Computed values

| Compound | Space group | Case | Theory | Remark | Highest zone-center phonon frequency [cm⁻¹] | lab value |
|---|---|---|---|---|---|---|
| CsRbCaH4 | I4mm | - | r2SCAN+D4 | without LO-TO splitting | 1112 | - |
| Se$_4$SnY$_2$ | C2/m, no. 12 | - | r2SCAN | without LO-TO splitting | 206 | - |
| anticotunnite Li$_2$S | - | ε$_{biax}$ = -1.5% in the (100) plane | PBEsol | without LO-TO splitting | 491 | unstrained Li2S (Fm-3m): highest zone-centre phonon 373 cm⁻¹ (powder, Raman spectroscopy) |
| rock-salt ZrC | Fm-3m | -2% uniaxial strain along [111] | HSEsol | without LO-TO splitting | 444 | unstrained ZrC (Fm-3m): zone-centre TO phonon 13 THz (zone-centre optical mode, TO and LO not distinguished) |
| Ga$_2$SnTe | I$\bar{4}$2d, no. 122 | - | GAM | without LO-TO splitting | 212 | - |
| antiperovskite CNi$_3$Zn | - | ε$_{biax}$ = +0.8% in the (001) plane | PBEsol | without LO-TO splitting | 660 | - |
| SiTa$_2$ | I4/mcm, no. 140 | -1.2% strain applied along the [100] axis | r2SCAN | without LO-TO splitting | 433 | - |
| SnSiO4 | Cmmm | at 5 GPa | r2SCAN | without LO-TO splitting | 884 | - |